{"compound": "Mg2ScNi9", "space_group": "R-3m", "system": "-1% biaxial strain in the (0001) plane", "method": "DFT (PBEsol)", "net magnetic moment μ [Bohr magnetons per atom]": 0.06}
{"compound": "hexagonal AsMn3", "space_group": "P6_322, hexagonal", "method": "HSE12s", "remark": "not the ground state", "net magnetic moment μ [Bohr magnetons per atom]": 3.06}
{"compound": "trigonal manganese antimonate", "space_group": "P-31m, trigonal", "experimental value": "saturation moment per atom = 0.5444 μB (powder, in a saturating field, 2.4 K, pulsed-field magnetisation up to 25 T)", "method": "MS2", "net magnetic moment μ [Bohr magnetons per atom]": 0.56}
{"compound": "tetragonal BCoRh2Sc", "space_group": "P4/mmm, tetragonal", "method": "PBEsol+SOC", "net magnetic moment μ [Bohr magnetons per atom]": 0.19}
{"compound": "hexagonal CsI3Ti", "space_group": "P6_3/mmc, hexagonal", "system": "-1% biaxial strain in the (10-10) plane", "method": "DFT-LDA", "net magnetic moment μ [Bohr magnetons per atom]": 0.27}
{"compound": "tetragonal Ba2OsP2", "space_group": "I4/mmm, tetragonal", "system": "at 1 GPa", "method": "DFT (PBEsol)", "net magnetic moment μ [Bohr magnetons per atom]": 0.05}
{"compound": "monoclinic CrCu2Se4", "space_group": "C2, monoclinic", "method": "mBEEF", "net magnetic moment μ [Bohr magnetons per atom]": 0.02}
{"compound": "orthorhombic Co6GaMn5", "space_group": "Cmmm, orthorhombic", "method": "SOGGA", "net magnetic moment μ [Bohr magnetons per atom]": 1.67}
{"compound": "Nd2BiO2", "space_group": "I4/mmm", "method": "r2SCAN meta-GGA", "remark": "doubtful: the cell isn't fully relaxed", "net magnetic moment μ [Bohr magnetons per atom]": 1.24}
{"compound": "tetragonal CCoSc", "space_group": "P4_2/mmc, tetragonal", "system": "spins alternating (110) planes", "method": "r2SCAN meta-GGA", "remark": "doubtful", "net magnetic moment μ [Bohr magnetons per atom]": 0.00}
{"compound": "hexagonal BiEuLi", "space_group": "P6_3/mmc, hexagonal", "system": "on the lattice of LiBaBi", "method": "MGGAC", "net magnetic moment μ [Bohr magnetons per atom]": 2.33}
{"compound": "TaWIr3Co3", "space_group": "Amm2", "system": "at 10 GPa", "method": "HSE06 hybrid DFT", "net magnetic moment μ [Bohr magnetons per atom]": 0.40}
{"compound": "rhombohedral GaMnSSb", "space_group": "R3m, rhombohedral", "method": "DFT-LDA", "remark": "not the ground state", "net magnetic moment μ [Bohr magnetons per atom]": 1.23}
{"compound": "PuBi", "space_group": "Fm-3m", "method": "DFT (PBEsol)", "net magnetic moment μ [Bohr magnetons per atom]": 2.52}
{"compound": "cubic molybdenum tribromide", "space_group": "Pm-3m, cubic", "method": "DFT (PBEsol)", "remark": "not the ground state; doubtful", "net magnetic moment μ [Bohr magnetons per atom]": 0.72}
{"compound": "rhombohedral CrN4Nb2Ta", "space_group": "R3m, rhombohedral", "method": "BEEF-vdW", "net magnetic moment μ [Bohr magnetons per atom]": 0.29}
{"compound": "Cr3Si", "space_group": "Fm-3m", "method": "LDA (VWN)", "net magnetic moment μ [Bohr magnetons per atom]": 0.17}
{"compound": "tetragonal CuF6Sn", "space_group": "I4/m, tetragonal", "method": "r2SCAN meta-GGA", "net magnetic moment μ [Bohr magnetons per atom]": 0.12}
{"compound": "monoclinic AgI4Ni", "space_group": "C2, monoclinic", "method": "DFT (PBEsol)", "net magnetic moment μ [Bohr magnetons per atom]": 0.00}
{"compound": "trigonal CoO6PdSr", "space_group": "P-31m, trigonal", "system": "+2% uniaxial strain along [0001], other dimensions held", "method": "r2SCAN meta-GGA", "remark": "doubtful: a missing or small moment may come from starting with too little spin, or none", "net magnetic moment μ [Bohr magnetons per atom]": 0.23}
{"compound": "hexagonal CoFeGa", "space_group": "P6_3/mmc, hexagonal", "method": "LDA (VWN)", "net magnetic moment μ [Bohr magnetons per atom]": 1.02}
{"compound": "Ba2Fe2OSe2H2", "space_group": "I4/mmm", "method": "r2SCAN meta-GGA", "net magnetic moment μ [Bohr magnetons per atom]": 0.89}
{"compound": "Cu2MnSn", "space_group": "Fm-3m", "system": "spins tetrahedral", "experimental value": "Cu2MnSn (Fm-3m): saturation moment per atom = 1.02 μB", "method": "DFT (PBEsol)", "net magnetic moment μ [Bohr magnetons per atom]": 0.00}
{"compound": "tetragonal F2Mn2OSe2Sr2", "space_group": "I4/mmm, tetragonal", "system": "spins ferromagnetic", "method": "PBEsol+U", "net magnetic moment μ [Bohr magnetons per atom]": 1.11}
{"compound": "orthorhombic Co2NiPtRu4", "space_group": "Amm2, orthorhombic", "method": "DFT-LDA", "net magnetic moment μ [Bohr magnetons per atom]": 0.34}
{"compound": "tetragonal CoFeGa2Mo2V2", "space_group": "P-4m2, tetragonal", "method": "r2SCAN meta-GGA", "net magnetic moment μ [Bohr magnetons per atom]": 0.82}
{"compound": "triclinic C12H12Br2Cl2CuN2", "space_group": "P-1, triclinic", "system": "-1.5% biaxial strain in the (001) plane", "method": "r2SCAN+D3(BJ)", "net magnetic moment μ [Bohr magnetons per atom]": 0.03}
{"compound": "L12 Fe3Ga", "system": "+2% uniaxial strain along [110]", "method": "DFT-LDA", "net magnetic moment μ [Bohr magnetons per atom]": 1.69}
{"compound": "tetragonal Co4FeNi5", "space_group": "P4/mmm, tetragonal", "system": "on the lattice of Mn5FeCo4", "method": "DFT-LDA", "net magnetic moment μ [Bohr magnetons per atom]": 1.26}
{"compound": "MoRh2Co", "space_group": "Cmcm", "method": "AM05", "remark": "doubtful", "net magnetic moment μ [Bohr magnetons per atom]": 0.00}
{"compound": "NpSi", "space_group": "P21/m", "system": "+1.5% biaxial strain in the (100) plane", "method": "DFT (PBEsol)", "net magnetic moment μ [Bohr magnetons per atom]": 0.00}
{"compound": "BaCaRuGaO6", "space_group": "F-43m", "method": "MVS", "remark": "not the ground state", "net magnetic moment μ [Bohr magnetons per atom]": 0.30}